Computed values

1. monoclinic CNa2O3, (001) biaxial strain, ε = +2.4%: PBE lattice constant a 9.174 Å, lattice constant b 5.468 Å, lattice constant c 6.019 Å, density 2.389 g/cm³, mean distance to the nearest neighbour 1.696 Å, shortest distance from Na to its first shell of neighbours 2.365 Å [measured: CNa2O3 (C2/m): a = 8.92, b = 5.245, c = 6.05 Å (single crystal, 295 K, single-crystal X-ray diffraction, on the paper's own axes); unstrained CNa2O3 (C2/m): density = 2.533 g/cm³]
2. AlAs2In3P2 (C2, monoclinic): r2SCAN lattice constant a 13.13 Å, lattice constant b 5.894 Å, lattice constant c 5.893 Å, density 4.742 g/cm³, mean distance to the nearest neighbour 2.469 Å, β of the conventional cell 116.4 °
3. Cd2N2Zn (I4/mmm, tetragonal), ε_[110] = -1.5%, uniaxial: PBEsol lattice constant a 3.369 Å, lattice constant c 12.71 Å, density 7.325 g/cm³, mean distance to the nearest neighbour 2.050 Å, shortest distance from Zn to its first shell of neighbours 1.839 Å, longest distance from Zn to its first shell of neighbours 1.839 Å
4. AgAu4In2Sn (Pmm2, orthorhombic): PBEsol lattice constant a 3.451 Å, lattice constant b 4.374 Å, lattice constant c 10.56 Å, density 12.96 g/cm³, mean distance to the nearest neighbour 2.792 Å
5. AlB2P3 (P3m1), -1% uniaxial strain along [0001]: PBE lattice constant a 3.420 Å, lattice constant c 8.559 Å, density 2.711 g/cm³, mean distance to the nearest neighbour 2.025 Å, shortest distance from Al to its first shell of neighbours 2.237 Å, longest distance from Al to its first shell of neighbours 2.364 Å
6. Co6Ge6Zr (P6/mmm, hexagonal), (0001) biaxial strain, ε = +1.5%: PBE lattice constant a 5.144 Å, lattice constant c 7.715 Å, density 8.270 g/cm³, mean distance to the nearest neighbour 2.454 Å, shortest distance from Ge to its first shell of neighbours 2.433 Å, longest distance from Ge to its first shell of neighbours 2.664 Å [measured: unstrained Co6Ge6Zr (P6/mmm): a = 5.061, c = 7.808 Å (single crystal, X-ray diffraction), density = 8.45 g/cm³]
7. HfSb6Sr (Cm, monoclinic): PBE lattice constant a 9.456 Å, lattice constant b 8.571 Å, lattice constant c 6.005 Å, density 7.113 g/cm³, mean distance to the nearest neighbour 2.984 Å, β of the conventional cell 107.0 °
8. Fe2Mn (Fmmm, orthorhombic), (010) biaxial strain, ε = +0.8%: PBE lattice constant a 2.819 Å, lattice constant b 3.953 Å, lattice constant c 12.17 Å, density 8.164 g/cm³, mean distance to the nearest neighbour 2.428 Å, shortest distance from Fe to its first shell of neighbours 2.428 Å
9. Mo2S3Se (R3m, rhombohedral): PBE+D3(BJ) lattice constant a 3.184 Å, lattice constant c 36.46 Å, density 5.714 g/cm³, mean distance to the nearest neighbour 2.422 Å
10. S8Sn3Zr (R-3m, rhombohedral), ε_[0001] = -3%, uniaxial: PBE lattice constant a 7.510 Å, lattice constant c 17.68 Å, density 4.059 g/cm³, mean distance to the nearest neighbour 2.591 Å, shortest distance from S to its first shell of neighbours 2.583 Å, longest distance from S to its first shell of neighbours 2.605 Å
11. GeO4Si (I-4, tetragonal), (001) biaxial strain, ε = +2.25%: PBE lattice constant a 5.161 Å, lattice constant c 7.394 Å, density 2.778 g/cm³, mean distance to the nearest neighbour 1.657 Å, shortest distance from Ge to its first shell of neighbours 1.756 Å, longest distance from Ge to its first shell of neighbours 1.756 Å
12. VNbSiN (R3m), at 6 GPa: r2SCAN lattice constant a 2.941 Å, lattice constant c 19.49 Å, density 6.346 g/cm³, mean distance to the nearest neighbour 2.179 Å, shortest distance from V to its first shell of neighbours 1.962 Å, longest distance from V to its first shell of neighbours 1.962 Å
13. SnSi2Ge3 (I-4m2), +1.5% biaxial strain in the (001) plane: PBE lattice constant a 4.155 Å, lattice constant c 17.23 Å, density 4.386 g/cm³, mean distance to the nearest neighbour 2.498 Å, shortest distance from Sn to its first shell of neighbours 2.637 Å, longest distance from Sn to its first shell of neighbours 2.637 Å
14. MoSeTe3W (P3m1, trigonal): rev-vdW-DF2 lattice constant a 3.474 Å, lattice constant c 13.84 Å, density 8.511 g/cm³, mean distance to the nearest neighbour 2.674 Å, shortest distance from Mo to its first shell of neighbours 2.719 Å, longest distance from Mo to its first shell of neighbours 2.722 Å
15. O6Sr2TiZr (I4/m, tetragonal): PBEsol lattice constant a 5.618 Å, lattice constant c 8.085 Å, density 5.340 g/cm³, mean distance to the nearest neighbour 2.099 Å, shortest distance from Zr to its first shell of neighbours 2.078 Å, longest distance from Zr to its first shell of neighbours 2.078 Å
16. CaMn2Sb2 (P-3m1), -0.8% biaxial strain in the (0001) plane: PBEsol lattice constant a 4.321 Å, lattice constant c 7.421 Å, density 5.445 g/cm³, mean distance to the nearest neighbour 2.701 Å, shortest distance from Sb to its first shell of neighbours 2.590 Å, longest distance from Sb to its first shell of neighbours 2.687 Å [measured: unstrained CaMn2Sb2 (P-3m1): a = 4.52, c = 7.456 Å (single crystal, 120 K, single-crystal XRD)]
17. La2MnNiO6 (Fm-3m, cubic): PBE lattice constant a 7.744 Å, density 6.971 g/cm³, mean distance to the nearest neighbour 2.074 Å
18. AuIrTi6 (Pm-3, cubic): PBEsol lattice constant a 4.994 Å, density 9.019 g/cm³, mean distance to the nearest neighbour 2.542 Å
19. Cd2SeTe (P3m1, trigonal), (0001) biaxial strain, ε = +2.4%: PBE lattice constant a 4.641 Å, lattice constant c 7.282 Å, density 5.275 g/cm³, mean distance to the nearest neighbour 2.755 Å, shortest distance from Te to its first shell of neighbours 2.854 Å, longest distance from Te to its first shell of neighbours 2.875 Å
20. CrO4V-III, (010) biaxial strain, ε = +1.6%: PBEsol (remark: not the ground state) lattice constant a 5.622 Å, lattice constant b 8.090 Å, lattice constant c 6.094 Å, density 4.001 g/cm³, mean distance to the nearest neighbour 1.753 Å, shortest distance from O to its first shell of neighbours 1.664 Å [measured: CrO4V (Cmcm): a = 5.589, b = 8.252, c = 5.993 Å (on the paper's own axes)]
21. Cl4HgMg (P-4m2, tetragonal): PBE+D3(BJ) lattice constant a 4.026 Å, lattice constant c 10.02 Å, density 3.748 g/cm³, mean distance to the nearest neighbour 2.449 Å, shortest distance from Mg to its first shell of neighbours 2.368 Å, longest distance from Mg to its first shell of neighbours 2.368 Å
22. defect chalcopyrite CdGa2Te4, (001) biaxial strain, ε = +3.6%: PBEsol lattice constant a 6.312 Å, lattice constant c 11.32 Å, density 5.614 g/cm³, mean distance to the nearest neighbour 2.670 Å, shortest distance from Ga to its first shell of neighbours 2.642 Å, longest distance from Ga to its first shell of neighbours 2.646 Å [measured: unstrained CdGa2Te4 (defect chalcopyrite, I-4): a = 6.093, c = 11.81 Å (298 K), density = 5.77 g/cm³]
23. 2H-S2Sn, ε_[1-100] = -1%, uniaxial: PBE+D3(BJ) lattice constant a 3.642 Å, lattice constant c 5.819 Å, density 4.514 g/cm³, mean distance to the nearest neighbour 2.570 Å, shortest distance from Sn to its first shell of neighbours 2.570 Å, longest distance from Sn to its first shell of neighbours 2.583 Å [measured: unstrained S2Sn (P-3m1): density = 4.3 g/cm³; unstrained S2Sn (hexagonal, P-3m1): a = 3.65, c = 5.88 Å]
24. IrCo3GeSi3 (R3): PBEsol lattice constant a 6.378 Å, lattice constant c 7.916 Å, density 9.394 g/cm³, mean distance to the nearest neighbour 2.344 Å, shortest distance from Co to its first shell of neighbours 2.332 Å, longest distance from Co to its first shell of neighbours 2.818 Å
25. Bi2FeO6Ru (C2/m, monoclinic), at 4.5 GPa: r2SCAN lattice constant a 5.823 Å, lattice constant b 5.393 Å, lattice constant c 7.837 Å, density 9.056 g/cm³, mean distance to the nearest neighbour 2.017 Å, shortest distance from Fe to its first shell of neighbours 1.955 Å
26. Br2LaZr (R3m, rhombohedral), (0001) biaxial strain, ε = +1%: PBE+D3(BJ) lattice constant a 3.725 Å, lattice constant c 29.19 Å, density 5.536 g/cm³, mean distance to the nearest neighbour 2.916 Å, shortest distance from Zr to its first shell of neighbours 2.791 Å, longest distance from Zr to its first shell of neighbours 2.791 Å
27. Mn12Si7Tb2 (P-6, hexagonal): PBE lattice constant a 9.674 Å, lattice constant c 3.578 Å
28. AsPTa2 (Imm2, orthorhombic), ε_[100] = +0.75%, uniaxial: PBE lattice constant a 3.406 Å, lattice constant b 3.411 Å, lattice constant c 11.58 Å, density 11.55 g/cm³, mean distance to the nearest neighbour 2.565 Å, shortest distance from As to its first shell of neighbours 2.616 Å
29. KAgBr2 (P-3m1), +1.5% biaxial strain in the (0001) plane: PBEsol lattice constant a 4.299 Å, lattice constant c 7.146 Å, density 4.454 g/cm³, mean distance to the nearest neighbour 2.978 Å, shortest distance from K to its first shell of neighbours 3.248 Å, longest distance from K to its first shell of neighbours 3.573 Å
30. Ga2SSe3Tl2 (P3m1, trigonal), at 1.5 GPa: PBE+D3(BJ) lattice constant a 3.871 Å, lattice constant c 15.68 Å, density 6.667 g/cm³, mean distance to the nearest neighbour 2.555 Å, shortest distance from Ga to its first shell of neighbours 2.502 Å, longest distance from Ga to its first shell of neighbours 2.611 Å
31. KLaTi2O6 (Amm2), +0.5% biaxial strain in the (001) plane: PBEsol lattice constant a 7.838 Å, lattice constant b 5.520 Å, lattice constant c 5.475 Å, density 5.184 g/cm³, mean distance to the nearest neighbour 2.084 Å, shortest distance from La to its first shell of neighbours 2.632 Å
32. Se4SnTi (Imma, orthorhombic): r2SCAN lattice constant a 7.267 Å, lattice constant b 7.725 Å, lattice constant c 10.80 Å, density 5.285 g/cm³, mean distance to the nearest neighbour 2.606 Å